Calculated properties

Task: estimate the HSE result for a neutral Cu-on-Nb antisite (3-fold site) in Nb2CuCS2 in P3m1 (24-atom cell).
Answer: density of states within about 0.4 eV of the Fermi level 0.226 states/eV per atom

Q: What does r²SCAN give for KBaHgSb in F-43m?
A: The hole mass (harmonic mean over directions) is 0.415 m_e.

Task: estimate the r²SCAN result for Mn2CuCoSe4 in P-42m (remark: doubtful: it includes the strain energy of another functional's geometry).
Answer: energy of formation -0.4 eV/atom

Task: estimate the PET-OMat-S (machine-learned potential) result for a neutral vacancy on the Pd sublattice (site 1 of 4) in NbFe₂Pd₉ in P4/mmm (48-atom cell, from the pure elements) (remark: not the ground state).
Answer: defect formation energy 1.9 eV

Q: What does SOGGA give for α-elemental boron (101̄1) in R3̄m (8.0 Å film)?
A: The surface energy is 2.6 J/m2.

Q: What does SevenNet-0 (machine-learned potential) give for Pb substituting for Ta in L12 TaRh3 in Pm-3m (1 in 8)?
A: The substitution energy is 2.4 eV.

Q: What does r2SCAN+D3(BJ) give for Y₂ScH₃I₆ in Cm (remark: doubtful)?
A: The mean electron mass is 1.73 m_e.

Q: What does LDA give for neutral Cu at an interstitial site in HfTiSe₃Te in P2₁/m (24-atom cell, from the pure elements) (remark: doubtful: it includes the strain energy of another functional's geometry)?
A: The defect formation energy is 0.4 eV.

Task: estimate the LDA result for a neutral vacancy on the Mg sublattice (next to 4 Ag, 8 Mg and 2 Zn) in Mg₅Ag₂Zn in Pbam (32-atom cell, from the pure elements) (remark: doubtful: it includes the strain energy of another functional's geometry).
Answer: defect formation energy 0.6 eV

Q: What does GGA-PBEsol give for neutral H at an interstitial site in RbC in Pnma (32-atom cell, Rb-rich)?
A: The defect formation energy is 0.9 eV.

Task: estimate the LDA result for neutral Cu at an interstitial site in TaSn₃S₈ in P2/m (24-atom cell, from the pure elements) (remark: doubtful: it includes the strain energy of another functional's geometry).
Answer: defect formation energy -0.3 eV

Task: estimate the HSE result for ReSSe in I-4m2.
Answer: theoretical widest gap near the Fermi level 1.028 eV and theoretical gap between filled and empty levels 1.028 eV
As measured, ReSSe (alloy, P-1) has an optical gap of 1.39 eV (exciton peak in optical absorption).

Task: estimate the GGA-PBEsol result for TaRuCo₂ (100) in I4/mmm (3.7 Å film).
Answer: net moment 0.2 μB/atom

Task: estimate the GGA-PBEsol result for the (100) surface of CaMnNiP2 in I-4m2 (7.5 Å film).
Answer: net moment 0.3 μB/atom

Q: What does PBEsol+D3(BJ) give for Cd₄ZnS₅ (010) in Imm2 (10.2 Å film) (remark: doubtful: it includes the strain energy of another functional's geometry)?
A: The surface energy is 0.7 J/m2.

Q: What does r²SCAN give for Ga substituting for Sn in PtAu2Sn3 in R-3c (1 in 12)?
A: The substitution energy is 0.0 eV.

Q: What does LAK give for InGaAl3P5 in R3m (remark: doubtful: it includes the strain energy of another functional's geometry)?
A: The energy of formation is -0.6 eV/atom.

Task: estimate the GGA-PBEsol result for YPt₂Al (101̄0) in P6₃/mmc (3.7 Å film).
Answer: density of states within about 0.2 eV of the Fermi level 0.552 states/eV per atom

Task: estimate the HSE12s result for Ti₃IrO in Cmcm.
Answer: density of states within about 0.4 eV of the Fermi level 0.467 states/eV per atom

Q: What does r²SCAN give for a neutral Mg vacancy in MgP2 in Pna21 (48-atom cell, Mg-rich)?
A: The defect formation energy is 3.9 eV.

Task: estimate the optPBE-vdW result for a (100)-oriented surface of vanadium digermanide (VGe₂) in I4/mmm (9.7 Å film).
Answer: density of states within about 0.2 eV of the Fermi level 0.611 states/eV per atom

Q: What does r²SCAN give for NbW₂CN₂ in Amm2?
A: The lattice constant a is 2.846 Å, the lattice constant b is 2.917 Å and the lattice constant c is 15.16 Å.

Task: estimate the WC result for SrPbCa₂Zn₂S₆ in Amm2.
Answer: theoretical band gap 2.2 eV

Task: estimate the r²SCAN result for Sn substituting for Ni in ilmenite NiTiO3 in R-3 (12.5% Sn) (remark: not the ground state).
Answer: net spin moment of the cell 12 μB and largest spin moment on one atom 1.616 μB